Task: estimate the PBE result for monoclinic AlGa₃InSb₅ (Cm).
Answer: calculated energy separation between the highest filled and lowest empty states 0.000 eV

Task: estimate the PBE result for N substituting for O (4-fold site) in fergusonite YNbO4 (C2/c) (6.25% N).
Answer: unit cell dimension a 7.111 angstrom, unit cell dimension b 11.14 angstrom, unit-cell parameter c 5.087 angstrom, average distance from the dopant site to its nearest neighbor 1.965 angstrom and atomic volume change ΔΩ/Ω0 0.519 %

Task: estimate the mBJ result for triclinic GeO₈Si₂Sn (P1).
Answer: orientationally averaged effective hole mass (harmonic average) 3.106 m₀

Q: What does MACE-MPA-0 (machine-learned potential) give for Ge substituting for Al in C15 CaAl2 (Fd-3m) (1 in 16)?
A: The ΔE_sub is -0.3 eV.

Task: estimate the PBE result for monoclinic CdMgMoO₈W (P2).
Answer: average distance between W and its 4 nearest neighbours 1.850 angstrom and average distance between Mo and its 4 nearest neighbours 1.853 angstrom

Q: What does HSE06 give for zinc-blende AlP(110) (F-43m) (9.7 Å film)?
A: The calculated bandgap energy is 1.7 eV.
As measured, bulk AlP (F-43m) has a band gap of 2.45 eV (300 K, indirect absorption edge).

Task: estimate the SCAN result for monoclinic MgMnS₂ (Cm) (remark: not the ground state).
Answer: net magnetic moment μ 1.2 μB/atom

Task: estimate the PET-OMat-S (machine-learned potential) result for monoclinic Ge₁₈SiSn (Cm).
Answer: vL (polycrystal) 4.681 km/s, polycrystalline transverse sound velocity 2.845 km/s and θD^el 322.9 K

Q: What does PET-OMAD-S (machine-learned potential) give for Ta6SnSi (Pm-3)?
A: The mean atomic volume is 17 Å^3/atom.

Q: What does PBEsol give for L11 CoPt?
A: The mean atomic volume is 13 Å^3/atom.
In experiments on CoPt (P4/mmm), the volume is 13.34 Å³/atom (diffraction).

Q: What does PBE give for a Na-on-Pb substitution (site 2 of 2) in monoclinic Pb₃Se₂Te (C2/m) (1 in 15)?
A: The unit cell dimension a is 7.734 angstrom, the unit cell dimension b is 13.38 angstrom, the unit-cell parameter c is 4.452 angstrom, the average of the 6 shortest interatomic distances from the doping site is 3.150 angstrom and the atomic volume change ΔΩ/Ω0 is -1.527 %.

Q: What does PBEsol give for the (11-20) surface of TiMoC (P3m1) (7.5 Å film)?
A: The surface formation energy is 3.3 J m⁻².

Q: What does r2SCAN give for an Y-on-Sc substitution in half-Heusler AuScSn (F-43m) (25% Y)?
A: The unit cell dimension a is 6.526 angstrom, the average of the 4 shortest interatomic distances from the doping site is 2.887 angstrom and the atomic volume change ΔΩ/Ω0 is 2.885 %.

Q: What does SevenNet-0 (machine-learned potential) give for cubic N₄Nb₃Zr (Pm-3m) (remark: doubtful: the cell and its end members may not have kept one structure)?
A: The mixing energy relative to ZrN and NbN in the Fm-3m structure is -8.458 meV per atom.

Task: estimate the LDA result for a 2D form of rhombohedral Bi₂I₂MnP₂ (R-3m) (2 layers) (remark: doubtful).
Answer: DOS within ~0.2 eV of EF 0.187 states/eV per atom and spin polarization around the Fermi energy -15.67 %

Q: What does PET-MAD-S 1.6 (machine-learned potential) give for rhombohedral AlAs₃Ga₃P (R3m)?
A: The mixing energy relative to AlGa₃P₄ and AlGa₃As₄ in the P-43m structure is 6.281 meV per atom.